Calculated properties

chalcopyrite ZnSiP2 [I-42d] was studied in HSEsol, where its ε∞ equals 9.00. Experiment gives it an electronic permittivity of 9.4 (in the basal plane).
Within DFT-PBEsol, monazite NdPO4 is found to have an ε∞ of 3.58.
Within r2SCANh, chalcopyrite SnCdP2 is found to have an ε∞ of 9.80. As measured, SnCdP2 (I-42d) has an electronic permittivity of 10 (chalcopyrite, 300 K, unpolarized, infrared).
Ba2GdNbO6 [I4/m] (on the r2SCAN+D3 structure) was studied in DFT-HSE06 (remark: on the structure from r²SCAN+D3), where its ε∞ equals 4.28.
Within DFT-r2SCAN, chalcopyrite GaCuS2 (at the r2SCAN+rVV10 geometry) is found to have an ε∞ of 7.41. As measured, GaCuS2 (I-42d) has an electronic permittivity of 6.15 (chalcopyrite).
Within DFT-HSE06, WMnO4 [P2/c] (geometry from r2SCAN with Grimme's D3 correction) (remark: on the structure from r²SCAN+D3) is found to have an ε∞ of 4.98. In experiments on WMnO4 (P2/c), the electronic permittivity is 6.25 (monoclinic wolframite-type, single crystal, along c, 10 K, polarized infrared reflectivity).
B4C [Cm] was studied in revPBE+D3, where its ε∞ equals 7.07.
wolframite-type WNiO4 (r2SCAN+U relaxed structure) was studied in DFT-HSE06 (remark: on the structure from r²SCAN+U), where its ε∞ equals 4.94.
Within revPBE, rock-salt PbSe [Fm-3m] is found to have an ε∞ of 18.5. When PbSe (Fm-3m) is measured, the electronic permittivity is 24 (cubic).
Within DFT-PBEsol, X2 phase Y2SiO5 (structure from r2SCAN relaxation) (remark: on the structure from r²SCAN) is found to have an ε∞ of 3.55. Experiment gives Y2SiO5 (C2/c) an electronic permittivity of 3.12 (middle principal value, infrared generalized ellipsometry).
GdFeO3 [Pnma] (on the r2SCAN+D4 structure) was studied in DFT-HSE06 (remark: on the structure from r²SCAN+D4), where its ε∞ equals 5.11.
Within HSEsol, PbO [P4/nmm] is found to have an ε∞ of 5.49.
Within DFT-HSE06, spinel Cr2CdS4 is found to have an ε∞ of 7.31. As measured, it has an electronic permittivity of 7 (normal cubic spinel, single crystal, 300 K, far-infrared reflectivity fit).
zinc-blende GaP [F-43m] (structure from r2SCAN relaxation) was studied in DFT-HSE06 (remark: on the structure from r²SCAN), where its ε∞ equals 8.88. In experiments on it, the electronic permittivity is 9.1 (300 K).
Within DFT-PBEsol, chalcopyrite AgGaS2 [I-42d] (on the r2SCAN structure) (remark: on the structure from r²SCAN) is found to have an ε∞ of 7.34. Experiment gives it an electronic permittivity of 5.7 (optical reflectivity).
weissbergite (TlSbS2) (at the r2SCAN+rVV10 geometry) was studied in DFT-r2SCAN, where its ε∞ equals 9.17. In the lab, it shows an electronic permittivity of 10.732 (300 K, refractive index dispersion).